Computed values

Formula  Space group  Case  Functional  Remark  Result  lab value
C-type yttrium oxide  -  -  r2SCAN+rVV10  -  incompressibility 152 GPa  bulk modulus 147 GPa (C-type cubic bixbyite, powder, high-pressure XRD)
CuSe3Br  Pmna  -  B3LYP  -  formation energy per atom -0.22 eV per atom  -
tungsten tetrachloride  #12  -  HSE06 hybrid DFT  -  computed lowest direct bandgap 1.43 eV  -
potassium iodide  #225  -  DFT (PBE)  -  unit-cell parameter a 7.180 Å  a = 7.07 Å (298 K)
iridium  -  -  DFT (PBEsol)  -  unit-cell parameter a 3.830 Å  a = 3.839 Å (293 K)
foordite (tin niobate)  -  -  vdW-DF3-opt2  -  unit-cell parameter a 17.170 Å; unit-cell parameter b 4.897 Å; lattice constant c 5.582 Å; ∠(a, c) 91.14 degrees  SnNb2O6 (C2/c): a = 17.12 Å (film, 20 nm, X-ray diffraction, on the paper's own axes)
zircon-type ScPO4  I41/amd  -  r2SCAN meta-GGA  -  maximum phonon frequency at Γ with the non-analytical term correction 1203 cm⁻¹  -
powellite (calcium molybdate)  -  -  optB88-vdW  -  unit-cell parameter a 5.238 Å; lattice constant c 11.417 Å  a = 5.23, c = 11.44 Å
XA-type CoFe<sub>2</sub>Si  -  -  BEEF-vdW  -  formation energy per atom -0.34 eV per atom  -
CdEuGeSe<sub>4</sub>  #40  r2SCAN+rVV10 optimized structure  r2SCAN0  -  computed bandgap energy 2.54 eV  band gap 2.25 eV (orthorhombic)
hcp zinc  #194  -  LAK  -  volume per atom 15.3 Å3/atom  volume 15.21 Å³/atom (diffraction)
Th<sub>2</sub>Cu<sub>3</sub>K<sub>3</sub>S<sub>7</sub>  #63  -  DFT-LDA  -  volume per atom 21.8 Å3/atom  Th2Cu3K3S7 (Pbcn): volume 23.32 Å³/atom (273 K, diffraction)
TlAsS<sub>2</sub>  #14  -  vdW-DF3-opt2  -  unit-cell parameter a 6.090 Å; unit-cell parameter b 11.379 Å; lattice constant c 12.301 Å; ∠(a, c) 104.64 degrees  -
PbLi<sub>2</sub>GeS<sub>4</sub>  #121  -  DFT (PBEsol)  -  unit-cell parameter a 6.497 Å; lattice constant c 7.678 Å  a = 6.522, c = 7.76 Å (tetragonal, 173 K)
hexagonal close-packed technetium  -  -  AM05  -  second-order elastic constant C<sub>33</sub> 600 GPa; second-order elastic constant C<sub>44</sub> 140 GPa; second-order elastic constant C<sub>66</sub> 142 GPa  -
beta-pyrochlore Os<sub>2</sub>CsO<sub>6</sub>  -  -  DFT (PBE)  -  net spin moment 0.00 μ_B/atom  -
indium phosphide  -  -  B3LYP  -  computed lowest direct bandgap 1.27 eV  band gap 1.3 eV (p-type)
brucite magnesium hydroxide  #164  r2SCAN+rVV10 optimized structure  RPA  Reuss's bound; only a stand-in for this quantity  incompressibility 46 GPa  bulk modulus 46 GPa (Brillouin scattering)
Eu<sub>3</sub>Sb<sub>4</sub>S<sub>9</sub>  #62  -  HSE06 hybrid DFT  -  local spin moment on Eu 6.91 Bohr magnetons  -
strontium hexaboride  #221  -  rVV10  -  volume per atom 10.6 Å3/atom  -
Heusler GaTiCo<sub>2</sub>  -  -  HSEsol  -  unit-cell parameter a 5.809 Å  a = 5.85 Å
chalcopyrite silver gallium sulfide  #122  -  DFT-LDA  -  second-order elastic constant C<sub>33</sub> 95.2 GPa; second-order elastic constant C<sub>44</sub> 29.8 GPa; second-order elastic constant C<sub>66</sub> 39.1 GPa  C33 75.8 GPa (tetragonal, single crystal, 298 K), C44 24.9 GPa (average of published measurements), C66 30.8 GPa (chalcopyrite, Brillouin scattering)
C14 TiCr2  P63/mmc  -  HSE06 hybrid DFT  -  net spin moment 0.76 μ_B/atom  -
bismuthinite (bismuth sulfide)  -  -  r2SCAN+rVV10  -  modulus of elasticity in shear (isotropic) 19.1 GPa; Young's modulus (isotropic average) 48.7 GPa; polycrystalline Poisson's ratio ν 0.276; second-order elastic constant C<sub>11</sub> 43.3 GPa; second-order elastic constant C<sub>12</sub> 22.8 GPa; second-order elastic constant C<sub>13</sub> 18.9 GPa  Young's modulus 41.5 GPa